- SrCu<sub>7</sub>O<sub>12</sub> (Im-3, no. 204), neutral V<sub>Cu</sub> defect (4-fold site), 40-atom simulation cell: vdW-DF3-opt1 mean density of states in a window of roughly ±0.4 eV centred on E<sub>F</sub> 0.671 states/eV per atom
- MgMn6Sn6 (P6/mmm): PBEsol mean density of states in a window of roughly ±0.4 eV centred on E<sub>F</sub> 0.607 states/eV per atom, spin polarization P close to the Fermi level -28.88 %, maximum local spin moment 2.330 μB; vs observed: ordered moment 2.29 μB (single crystal, for Mn, 5 K, single-crystal neutron diffraction)
- Ta<sub>3</sub>RuSe<sub>8</sub> (Cm, no. 8), As<sub>Se</sub> defect (site 2 of 4), substituted fraction x = 1/16: HSE06 mean density of states in a window of roughly ±0.4 eV centred on E<sub>F</sub> 0.307 states/eV per atom
- Nb5W2Mo5 (C2/m), V substituting for Nb (next to 6 Mo, 6 Nb and 2 W), 1 in 15: r2SCAN+SOC mean density of states in a window of roughly ±0.4 eV centred on E<sub>F</sub> 0.597 states/eV per atom
- MgRhPdGa (F-43m, no. 216), neutral V<sub>Pd</sub> defect, 32-atom simulation cell: LDA mean density of states in a window of roughly ±0.4 eV centred on E<sub>F</sub> 0.367 states/eV per atom
- Zr<sub>5</sub>Zn (P4/mmm, no. 123): r2SCAN+SOC mean density of states in a window of roughly ±0.4 eV centred on E<sub>F</sub> 1.129 states/eV per atom
- CaCuBi (P63mc): SG4 mean density of states in a window of roughly ±0.4 eV centred on E<sub>F</sub> 0.111 states/eV per atom
- Zn<sub>4</sub>Al<sub>3</sub> (P6<sub>3</sub>/m, no. 176), neutral Zn<sub>Al</sub> defect, 28-atom simulation cell: HISS mean density of states in a window of roughly ±0.4 eV centred on E<sub>F</sub> 0.298 states/eV per atom
- HfZrC<sub>2</sub> (P3m1, no. 156), Ta<sub>Zr</sub> defect (site 2 of 3), substituted fraction x = 1/9: PBEsol mean density of states in a window of roughly ±0.4 eV centred on E<sub>F</sub> 0.161 states/eV per atom
- In<sub>2</sub>AlAsSb<sub>2</sub> (F222, no. 22): LDA mean density of states in a window of roughly ±0.4 eV centred on E<sub>F</sub> 0.409 states/eV per atom
- Hf<sub>5</sub>TiN<sub>6</sub> (P-6m2, no. 187), Sn<sub>Ti</sub> defect, substituted fraction x = 1/4: HSE06 mean density of states in a window of roughly ±0.4 eV centred on E<sub>F</sub> 0.206 states/eV per atom
- CaAg<sub>6</sub>Al<sub>6</sub> (C2/m, no. 12), neutral V<sub>Al</sub> defect (site 2 of 2), 26-atom simulation cell: HSE06 mean density of states in a window of roughly ±0.4 eV centred on E<sub>F</sub> 0.262 states/eV per atom